Calculated properties

Within r2SCAN, YPtBi (space group F-43m) is found to have a unit cell dimension a of 6.705 Å. In the lab, it shows a = 6.65 Å (half-Heusler, powder X-ray diffraction).

Within PBE, zinc-blende GaN (space group F-43m) is found to have a unit cell dimension a of 4.550 Å, a ρ$_{calc}$ of 5.904 g cm⁻³, an average distance from each atom to its closest neighbor of 1.970 Å and an average bond length from Ga to its 4 closest atoms of 1.970 Å. Experimentally, it has a = 4.5 Å (zincblende, 298 K) and a density of 6.095 g/cm³ (zincblende).

Within rev-vdW-DF2, Al substituting for Sn in MgSnO3 (space group R3m) (under +2% of biaxial strain in the (0001) plane (on the ordered crystal's own axes), 1 in 7) is found to have a unit cell dimension a of 3.333 Å, a lattice parameter c of 21.60 Å, a mean dopant-site bond length (CN = 6) of 2.044 Å and a ΔV/V (per-atom volumes) of -2.203 %.

Within PBEsol, Ni$_{2}$B (space group I4/mcm, tetragonal) is found to have a unit cell dimension a of 4.920 Å and a lattice parameter c of 4.208 Å. In experiments on Ni2B (I4/mcm), a = 4.989, c = 4.246 Å (CuAl2 type, X-ray powder diffraction).

Within PBEsol, ordered MgS$_{0.75}$Te$_{0.25}$ (space group P3m1, trigonal) is found to have a unit cell dimension a of 4.132 Å and a lattice parameter c of 13.48 Å.

TaSiC$_{2}$ (space group P3m1, trigonal) was studied in PBE, where its unit cell dimension a equals 3.218 Å, its lattice parameter c equals 5.556 Å, its ρ$_{calc}$ equals 7.768 g cm⁻³, its average distance from each atom to its closest neighbor equals 1.968 Å and its smallest interatomic separation equals 1.935 Å.

Within PBEsol, zinc on the indium site (site 2 of 3) in ordered In$_{0.6}$Al$_{0.4}$P$_{0.8}$As$_{0.2}$ (space group Cm, monoclinic) (substitution level 1/9) is found to have a unit cell dimension a of 13.40 Å, a cell parameter along the b axis of 4.005 Å, a lattice parameter c of 9.916 Å, a mean dopant-site bond length (CN = 4) of 2.383 Å and a ΔV/V (per-atom volumes) of -1.705 %.

Pb$_{3}$S$_{2}$Se (space group Immm, orthorhombic) was studied in PBEsol, where its unit cell dimension a equals 4.219 Å, its cell parameter along the b axis equals 5.977 Å, its lattice parameter c equals 12.66 Å, its ρ$_{calc}$ equals 7.954 g cm⁻³, its average distance from each atom to its closest neighbor equals 2.955 Å and its smallest interatomic separation equals 2.943 Å.

Silicon on the aluminum site (site 1 of 2) in Ga$_{2}$AlN$_{3}$ (space group R3, rhombohedral) (substitution level 1/4) was studied in PBE, where its unit cell dimension a equals 5.533 Å, its lattice parameter c equals 15.57 Å, its mean dopant-site bond length (CN = 4) equals 1.788 Å and its ΔV/V (per-atom volumes) equals 0.713 %.

A thin (001)-oriented layer of Co (~12 Å thick) was studied in PBE, where its unit cell dimension a equals 2.489 Å, its average distance from each atom to its closest neighbor equals 2.466 Å and its distance between the outermost atomic planes equals 10.52 Å.

Antimony on the silicon site (site 5 of 5) in ordered Si$_{0.5}$Ge$_{0.2}$Sn$_{0.3}$ (space group Cm, monoclinic) (20% Sb substitution) was studied in PBEsol, where its unit cell dimension a equals 21.54 Å, its cell parameter along the b axis equals 4.291 Å, its lattice parameter c equals 5.835 Å, its mean dopant-site bond length (CN = 4) equals 2.671 Å and its ΔV/V (per-atom volumes) equals 7.568 %.

Within r2SCAN, Cd substituting for Ca in Ca2Cu6P5 (space group Fmmm) (1 in 4) is found to have a unit cell dimension a of 5.678 Å, a cell parameter along the b axis of 5.691 Å, a lattice parameter c of 24.17 Å, a mean dopant-site bond length (CN = 16) of 3.029 Å and a ΔV/V (per-atom volumes) of 0.208 %.

Within PBE, Al5PAs4 (space group Imm2) is found to have a unit cell dimension a of 4.023 Å, a cell parameter along the b axis of 20.11 Å, a lattice parameter c of 5.681 Å, a ρ$_{calc}$ of 3.365 g cm⁻³, an average distance from each atom to its closest neighbor of 2.444 Å and a smallest interatomic separation of 2.394 Å.

O substituting for N (site 3 of 3) in Hf2Zr3N5 (space group R-3m) (20% O) was studied in PBEsol, where its unit cell dimension a equals 3.199 Å, its lattice parameter c equals 39.39 Å, its mean dopant-site bond length (CN = 6) equals 2.305 Å and its ΔV/V (per-atom volumes) equals -0.010 %.

Within PBE, chlorine on the carbon site (next to 3 Hf and 3 Zr) in HfZr$_{4}$C$_{2}$N$_{3}$ (space group Cm, monoclinic) (substitution level 1/6) is found to have a unit cell dimension a of 5.746 Å, a cell parameter along the b axis of 3.320 Å, a lattice parameter c of 13.57 Å, a mean dopant-site bond length (CN = 6) of 2.601 Å and a ΔV/V (per-atom volumes) of 3.057 %.

HfVSe4 (space group P21/c) was studied in PBEsol, where its unit cell dimension a equals 6.680 Å, its cell parameter along the b axis equals 6.421 Å, its lattice parameter c equals 6.598 Å, its ρ$_{calc}$ equals 7.079 g cm⁻³, its average distance from each atom to its closest neighbor equals 2.490 Å and its conventional unit-cell parameter β equals 115.3 °.

Within r2SCAN, Th2Ag (space group I4/mcm) is found to have a unit cell dimension a of 7.610 Å, a lattice parameter c of 5.809 Å, a ρ$_{calc}$ of 11.29 g cm⁻³, an average distance from each atom to its closest neighbor of 3.119 Å and a smallest interatomic separation of 2.905 Å. In the lab, it shows a = 7.56, c = 5.84 Å (CuAl2 type).

Ga$_{6}$PN$_{5}$ (space group Cm, monoclinic) was studied in PBEsol, where its unit cell dimension a equals 5.695 Å, its cell parameter along the b axis equals 9.896 Å, its lattice parameter c equals 5.685 Å, its ρ$_{calc}$ equals 5.701 g cm⁻³, its average distance from each atom to its closest neighbor equals 1.979 Å and its conventional unit-cell parameter β equals 109.2 °.

Ag$_{3}$IBr$_{2}$ (space group P$\bar{3}$m1, trigonal) was studied in PBE, where its unit cell dimension a equals 4.225 Å and its lattice parameter c equals 10.22 Å.

Silver on the silicon site (site 1 of 2) in SiO$_{2}$ (space group I$\bar{4}$m2, tetragonal) (20% Ag substitution) was studied in PBEsol, where its unit cell dimension a equals 7.212 Å, its lattice parameter c equals 13.96 Å, its mean dopant-site bond length (CN = 4) equals 1.990 Å and its ΔV/V (per-atom volumes) equals 14.40 %.

Ru$_{2}$Fe$_{2}$PdNi$_{3}$ (space group P4mm, tetragonal) was studied in PBE, where its unit cell dimension a equals 2.595 Å and its lattice parameter c equals 14.88 Å.

Within PBEsol, TiGe$_{3}$O$_{8}$ (space group Cmmm, orthorhombic) is found to have a unit cell dimension a of 6.319 Å, a cell parameter along the b axis of 6.348 Å and a lattice parameter c of 5.829 Å.

ZrGeO$_{4}$ (space group I$\bar{4}$m2, tetragonal) was studied in PBEsol, where its unit cell dimension a equals 3.814 Å, its lattice parameter c equals 10.24 Å, its ρ$_{calc}$ equals 5.082 g cm⁻³, its average distance from each atom to its closest neighbor equals 1.933 Å and its smallest interatomic separation equals 1.896 Å.

AgGaSeS (space group P$\bar{4}$, tetragonal) was studied in PBEsol, where its unit cell dimension a equals 5.781 Å and its lattice parameter c equals 10.79 Å.